First-principles data

compound; symmetry; system; experimental value; theory; remark; result
Na2SrCoO4; I-4; (100) surface, 14.2 Å film; -; DFT (PBEsol); -; work function φ 4.81 eV
(10-10) rhombohedral Sc2BiSe surface; R-3m; d_slab = 6.9 Å; -; DFT (PBEsol); -; work function φ 4.01 eV
(010) orthorhombic CsK2Cl3 surface; Immm; d_slab = 13.1 Å; -; DFT (PBEsol); -; E_vac − E_VBM 6.03 eV
triclinic CrV2S4; P-1; Zr on the vanadium site, 1 of 8 replaced; -; DFT (PBEsol); -; "density of states N(E) averaged over approximately EF ± 0.4 eV 0.607 states/eV per atom; spin polarization near the Fermi level -1.71 %; total spin moment per cell 0.515 Bohr magnetons; max. atomic spin moment ms 2.231 Bohr magnetons"
InGa5PSb5; P3m1; neutral In-on-Ga antisite (site 3 of 5), 36-atom cell; -; DFT (PBEsol); -; calculated energy gap between occupied and unoccupied states 0.000 eV
kotulskite (PdTe); -; -; volume = 21.17 Å³/atom (diffraction); HSE06 hybrid DFT; -; volume 21.4 Å³/atom
(100) orthorhombic FePtCu surface; Imm2; d_slab = 6.7 Å; -; HSE06 hybrid DFT; -; work function φ 4.26 eV
(100) orthorhombic Ba3SiCl2 surface; Immm; d_slab = 4.7 Å; -; DFT (PBEsol); -; E_vac − E_VBM 2.12 eV
Zr5S8; R-3m; Te substituting for S (4-fold site), 1 in 32; -; r2SCAN meta-GGA; -; ⟨d⟩ from the doped site to its 4 NNs 2.872 angstrom
orthorhombic Sr2AuZn4Sn3; C222; Cd on the Zn site (site 2 of 3), 1 of 12 replaced; -; HSE06 hybrid DFT; -; density of states N(E) averaged over approximately EF ± 0.4 eV 0.273 states/eV per atom
(100) monoclinic Tl5BiTe4 surface; C2/m; d_slab = 9.6 Å; -; r2SCAN meta-GGA; -; electron affinity χ 3.13 eV
YPt4Ge; -; thin (001)-oriented layer, thickness: approx. 14 Å, indexing: ordered cell, substitution: La for outermost Y; -; HSE06 hybrid DFT; -; density of states N(E) averaged over approximately EF ± 0.2 eV 0.271 states/eV per atom
rhombohedral ScCrAs2; R-3m; -; -; SevenNet-l3i5 (machine-learned potential); -; volume 18.7 Å³/atom
cubic MgZrRhZn; F-43m; -; -; DFT (PBEsol); without LO-TO splitting; highest optical phonon frequency at Γ 275 1/cm
(100) tetragonal AuAgIn surface; P4/nmm; d_slab = 8.9 Å; -; r2SCAN meta-GGA; doubtful; density of states N(E) averaged over approximately EF ± 0.2 eV 0.294 states/eV per atom
TaPt5; -; thin (110)-oriented layer, thickness ≈ 14 Å, indexed as {311} in the underlying cubic cell; -; HISS; -; density of states N(E) averaged over approximately EF ± 0.2 eV 0.435 states/eV per atom
Sr2IrO3; -; thin (100)-oriented layer, thickness: approx. 7 Å, indexing: ordered cell, substitution: Cu for outermost Ir; -; DFT (PBEsol); doubtful; net magnetic moment μ 0.06 Bohr magnetons per atom
(110) tetragonal Ta3Ru4Al surface; P4/mmm; d_slab = 10.8 Å; -; HSE06 hybrid DFT; -; density of states N(E) averaged over approximately EF ± 0.2 eV 0.338 states/eV per atom
double perovskite Sr2AlTaO6; -; S on the O site, 1 of 24 replaced; -; HSE06 hybrid DFT; -; "⟨d⟩ from the doped site to its 2 NNs 2.259 angstrom; relative change in mean atomic volume 4.064 %"
(100) orthorhombic LiRuO3 surface; Pnma; d_slab = 10.3 Å; -; MACE-MPA-0 (machine-learned potential); -; γ_surf 0.92 J/m²
orthorhombic TiNbW2N4; Amm2; neutral W vacancy (site 2 of 2), 24-atom supercell; -; PBEsol+DMFT; -; "maximum long-time d-shell magnetic moment in the paramagnetic phase 0.063 Bohr magnetons; largest equal-time local magnetic moment of any d shell 1.581 Bohr magnetons"
orthorhombic YHfNi2Al4; Amm2; neutral Al antisite on the Hf site, 32-atom supercell; -; DFT (PBEsol); -; density of states N(E) averaged over approximately EF ± 0.4 eV 0.378 states/eV per atom
monoclinic HfZrTiNi4As4; Pm; -; -; r2SCAN meta-GGA; doubtful: the average over energy may be far from the value at the Fermi level itself, and can even change the other way; density of states N(E) averaged over approximately EF ± 0.4 eV 0.373 states/eV per atom
(100) tetragonal YRuSi surface; P4/nmm; d_slab = 18.7 Å; -; r2SCAN meta-GGA; -; work function φ 3.70 eV
(10-10) hexagonal Hf5MoN6 surface; P-62m; d_slab = 13.8 Å; -; r2SCAN+SOC; doubtful: it includes the strain energy of another functional's geometry; γ_surf 2.65 J/m²
trigonal Nb6InS8; P3; neutral S self-interstitial, 30-atom supercell; -; r2SCAN-L; -; density of states N(E) averaged over approximately EF ± 0.4 eV 0.252 states/eV per atom
monoclinic Sr2AgAl; P2_1/m; -; -; r2SCAN+SOC; -; volume 32.9 Å³/atom
SrLaGaO4; I4mm; (100) surface, 7.7 Å film; -; r2SCAN meta-GGA; -; γ_surf 1.17 J/m²
orthorhombic Sc3Cu; Pnma; -; -; r2SCAN meta-GGA; -; "lattice parameter along the a axis 6.248 angstrom; b-axis length 8.808 angstrom; unit-cell parameter c 6.077 angstrom; crystal density 3.941 g/cm^3; mean nearest-neighbour distance 2.592 angstrom; shortest interatomic distance 2.549 angstrom"
rock-salt ZrN; Fm-3m; -; -; DFT-LDA; -; density of states N(E) averaged over approximately EF ± 0.4 eV 0.315 states/eV per atom
SrMgZn2F8; Cmmm; Al substituting for Zn, 1 in 8; -; HSE06 hybrid DFT; doubtful: a missing or small moment may come from starting with too little spin, or none; "calculated largest spacing between adjacent energy levels near the Fermi level 6.362 eV; calculated energy gap between occupied and unoccupied states 0.000 eV"
K2BaBiH; P2/m; La substituting for Ba, 1 in 6; -; HSE06 hybrid DFT; doubtful: it includes the strain energy of another functional's geometry; substitution energy 1.07 eV